Computed values

1. tetragonal PbSn<sub>4</sub>Te<sub>5</sub> in I4/mmm, +1% [100] uniaxial strain: DFT-PBEsol cell volume per atom 31.7 Å^3/atom
2. rhombohedral Zr<sub>2</sub>WSiO<sub>8</sub> in R3m: PET-OMat-S (machine-learned potential) cell volume per atom 26.9 Å^3/atom
3. GeSi2O6 in C222, +3.6% biaxial strain in the (100) plane: PET-OMat-S+D3(BJ) (machine-learned potential) cell volume per atom 15.2 Å^3/atom
4. monoclinic IrTe<sub>2</sub> (iridium ditelluride) in C2/m: DFT-PBEsol cell volume per atom 23.6 Å^3/atom; vs lab value: IrTe2 (C2): volume = 23.77 Å³/atom (100 K, diffraction)
5. TiPt3Si4 in Pm, at 4.5 GPa: DFT-PBE cell volume per atom 15.1 Å^3/atom
6. trigonal ZrNb<sub>2</sub>N<sub>3</sub> in P-3m1, P = 8 GPa: PET-MAD-S 1.6 (machine-learned potential) cell volume per atom 10.9 Å^3/atom
7. tetragonal ordered TiPtGe<sub>0.5</sub>Si<sub>0.5</sub> in P-4m2, under biaxial strain of +1.5% in the (001) plane: PET-OMat-S (machine-learned potential) cell volume per atom 17.7 Å^3/atom
8. monoclinic ordered Ge<sub>1.5</sub>Si<sub>1.5</sub>N<sub>4</sub> in C2, under biaxial strain of +1.5% in the (010) plane: DFT-PBE cell volume per atom 10.9 Å^3/atom
9. tetragonal ScTaO<sub>4</sub> (scandium tantalate) in P-4m2: SevenNet-l3i5 (machine-learned potential) cell volume per atom 10.8 Å^3/atom
10. tetragonal NaW<sub>7</sub> in P-4m2, under biaxial strain of -1.5% in the (110) plane: PET-OMAD-S (machine-learned potential) cell volume per atom 15.8 Å^3/atom
11. tetragonal AuSbO<sub>2</sub> in P4mm: PBE+D3(BJ) cell volume per atom 14.6 Å^3/atom
12. hexagonal Ga<sub>2</sub>AlSb<sub>3</sub> in P6<sub>3</sub>mc: PET-OMAD-S (machine-learned potential) cell volume per atom 28.7 Å^3/atom
13. NbSi2CGe2 in P3m1: DFT-PBEsol cell volume per atom 15.4 Å^3/atom
14. hexagonal AuCuSn<sub>2</sub> in P-6m2: PET-OMat-S (machine-learned potential) cell volume per atom 21.6 Å^3/atom
15. cubic NiAl<sub>2</sub> in Fm-3m: MS2 cell volume per atom 14.9 Å^3/atom
16. CdSe in Fm-3m: DFT-r2SCAN cell volume per atom 23.1 Å^3/atom; vs lab value: CdSe (P63mc): volume = 28.05 Å³/atom (diffraction)
17. 4H-zinc(II) selenide: DFT-PBE cell volume per atom 23.6 Å^3/atom; vs lab value: ZnSe (F-43m): volume = 22.55 Å³/atom (diffraction)
18. 10H-zinc sulphide: PET-OMat-S (machine-learned potential) cell volume per atom 20.2 Å^3/atom; vs lab value: volume = 19.76 Å³/atom (10-layer polytype, diffraction)
19. TaRuN2 in P-6: DFT-PBE cell volume per atom 11.1 Å^3/atom
20. monoclinic ordered WGe<sub>0.5</sub>Si<sub>1.5</sub> in Pm, +1.5% [001] uniaxial strain: DFT-PBEsol cell volume per atom 13.9 Å^3/atom
21. orthorhombic HgSnSeTe in Ima2, P = 1.5 GPa: PET-MAD-S 1.6 (machine-learned potential) cell volume per atom 27.9 Å^3/atom
22. beta-zirconium nitride chloride: SevenNet-0+D3(BJ) (machine-learned potential) cell volume per atom 17.5 Å^3/atom; vs lab value: volume = 17.29 Å³/atom (diffraction)
23. Cu4PdNiSn2 in Pmm2, -3% biaxial strain in the (001) plane: DFT-PBEsol cell volume per atom 13.6 Å^3/atom
24. hexagonal PbHgSe<sub>2</sub> in P-6m2: PBE+D3(BJ) cell volume per atom 33.8 Å^3/atom